Simulation summary

Q: What does DFT-HSE06 give for Ag3CuCl4 (space group I-42m) (+3.6% biaxial strain in the (100) plane)?
A: The c lattice constant is 12.16 Å, the crystallographic density D_x is 4.269 g/cm3, the average distance from each atom to its closest neighbor is 2.470 Å, the shortest center-to-vertex distance in the Ag coordination polyhedron is 2.629 Å, the longest Ag bond length in the first coordination shell is 2.633 Å and the strain perpendicular to the (100) plane is -6.359 %.

Q: What does PBEsol on HSE06 bands+SOC give for BeZnSeTe (space group Pmm2) (+1% uniaxial strain along [001])?
A: The 300 K electron mobility averaged over x, y and z is 367.1 cm²/(V s), the longitudinal electron mobility (parallel to stress, 300 K) is 355.5 cm²/(V s), the electron mobility μ_e at room temperature averaged over directions normal to the stress axis is 372.9 cm²/(V s), the hole mobility at room temperature averaged over x, y and z is 194.2 cm²/(V s), the hole mobility along the stress direction at room temperature is 144.1 cm²/(V s) and the 300 K mobility of holes averaged over directions perpendicular to the stress is 219.3 cm²/(V s).

Q: What does rMS-RPBEl give for MnFe2ZnN (space group P4/mmm) (+2% biaxial strain in the (110) plane, other dimensions held)?
A: The D(E) averaged from about 0.2 eV below to about 0.2 eV above E_F is 0.490 states/eV per atom, the electron spin polarization in an energy window around E_F is -52.81 % and the maximum local spin moment is 3.412 Bohr magnetons.

Q: What does DFT-HSE06 give for Sc4RhIn (space group P4/mmm, no. 123) (in the Hf4RhIn lattice)?
A: The theoretical band gap E_g is 0.00 eV.

Task: estimate the DFT-r2SCAN result for CdBe4S2Se3 (space group Imm2).
Answer: low-frequency dielectric constant 8.6

Task: estimate the WC result for HgBi2F8 (space group C2/m, no. 12) (remark: doubtful: it relaxed to a cell whose proportions differ from the given one's by over 8%).
Answer: formation energy -2.31 eV atom⁻¹

Task: estimate the DFT-PBEsol result for Cu2GaBS4 (space group I-42m) (remark: without LO-TO splitting).
Answer: top zone-centre optical mode 648 1/cm

Q: What does DFT-PBEsol give for SrAuSb (space group P63/mmc, no. 194) (remark: without LO-TO splitting)?
A: The top zone-centre optical mode is 156 1/cm.

Q: What does HSE06+D3(BJ) give for bismuthinite (bismuth sulphide) (space group Pnma, no. 62)?
A: The theoretical band gap E_g is 1.86 eV.
When it is measured, the band gap is 1.3 eV (298 K).

Q: What does DFT-r2SCAN give for Ti4Fe (space group I4/m, no. 87) ((001) biaxial strain, ε_∥ = +1.6%, ε_⊥ = 0)?
A: The wavenumber of the lowest-lying optical phonon at the Brillouin zone centre (negative if imaginary) is 77.57 1/cm.

Q: What does DFT (LDA) give for Pb3Hg3Se5Te (space group P3m1, no. 156)?
A: The volume per atom is 33.2 Å^3/atom.

Q: What does DFT-r2SCAN give for Ta2V3Cr (space group R-3m, no. 166) (in the Zr2V3Cr lattice)?
A: The D(E) averaged from about 0.2 eV below to about 0.2 eV above E_F is 0.718 states/eV per atom.

Q: What does DFT-r2SCAN give for Pb3SnSeTe3 (space group P4/mmm, no. 123) (+2% isotropic strain within the (001) plane)?
A: The volume per atom is 34.2 Å^3/atom.

Q: What does HISS give for Ca4Fe (space group Pm-3m) (on the lattice of Ca4Pt) (remark: doubtful: the run may have ended in a false, metastable or unconverged electronic or spin state)?
A: The magnetic moment per atom is 0.46 μB/atom.

Task: estimate the DFT-r2SCAN result for Ti4TaV3Mn2 (space group Amm2, no. 38) (uniaxial strain ∥ [100]: +3%, transverse dimensions constant) (remark: without LO-TO splitting).
Answer: top zone-centre optical mode 311 1/cm

Q: What does DSH give for rhombohedral bismuth iron oxide (space group R3c, no. 161) ((10-10) biaxial strain, ε_∥ = +2%, ε_⊥ = 0)?
A: The theoretical minimum direct band gap is 4.600 eV and the maximum local spin moment is 4.346 Bohr magnetons.
Measurements on unstrained BiFeO3 (R3c) find an ordered moment of 3.75 μB (for Fe).

Q: What does DFT-r2SCAN give for MoRuIrO6 (space group P3m1, no. 156) (-0.5% isotropic strain within the (0001) plane)?
A: The magnetic moment per atom is 0.21 μB/atom.

Q: What does DFT (LDA) give for tetragonal silicon(IV) sulfide?
A: The formation energy is -0.75 eV atom⁻¹.
When SiS2 (Ibam) is measured, the formation enthalpy is -250 kJ/mol, or -0.88 eV/atom (298 K, thermochemical tables).

Task: estimate the WC result for L12 TiPd3.
Answer: wavenumber of the lowest-lying optical phonon at the Brillouin zone centre (negative if imaginary) 153.6 1/cm

Task: estimate the DFT-r2SCAN result for TiFe4Pd (space group F-43m) (remark: doubtful).
Answer: formation energy -0.13 eV atom⁻¹

Q: What does DFT-PBEsol give for ordered Ba0.25Ca0.75Se (space group Pm-3m, no. 221)?
A: The low-frequency dielectric constant is 17.0.

Q: What does GLLB-SC give for MgCdHgTe3 (space group P-4m2, no. 115)?
A: The theoretical minimum direct band gap is 1.270 eV.

Task: estimate the DFT-PBEsol result for MgCd2ZnTe4 (space group P-42m, no. 111).
Answer: theoretical minimum direct band gap 1.124 eV

Task: estimate the DFT-HSE06 result for CaCrOSe (space group Pmn21, no. 31) (remark: doubtful: it relaxed to a cell whose proportions differ from the given one's by over 8%).
Answer: volume per atom 19.6 Å^3/atom

Q: What does PET-MAD-S 1.6 (machine-learned potential) give for Sn2PbSi5 (space group Cm, no. 8)?
A: The volume per atom is 25.8 Å^3/atom.

Task: estimate the DFT-HSE06 result for CuAl2-type In2Cu (space group I4/mcm, no. 140) (sheared by +4.5% between the [001] and [100] axes).
Answer: theoretical band gap E_g 0.00 eV

Task: estimate the HSE12 result for BaSrGe2O6 (space group Fm-3m, no. 225).
Answer: volume per atom 11.3 Å^3/atom

Q: What does rMS-RPBEl give for NbVPd2 (space group P4/mmm, no. 123)?
A: The D(E) averaged from about 0.2 eV below to about 0.2 eV above E_F is 0.857 states/eV per atom.

Q: What does PET-OMat-S (machine-learned potential) give for Ag2CuIn (space group P4/mmm)?
A: The volume per atom is 17.5 Å^3/atom.

Task: estimate the DFT-HSE06 result for ScNi4Au (space group F-43m, no. 216).
Answer: formation energy -0.32 eV atom⁻¹

Task: estimate the DFT-PBEsol result for K2AuBr4 (space group P4/mmm, no. 123).
Answer: C44 5.94 GPa, Poisson's ratio (Hill) 0.276, polycrystalline longitudinal sound velocity 2.250 km/s, transverse sound velocity v_t of the polycrystalline aggregate 1.252 km/s and θ_D from the mean sound velocity 129.2 K

Task: estimate the DFT-r2SCAN result for LaCu2Zn2 (space group I4/mmm, no. 139) (+3% isotropic strain within the (110) plane).
Answer: volume per atom 18.3 Å^3/atom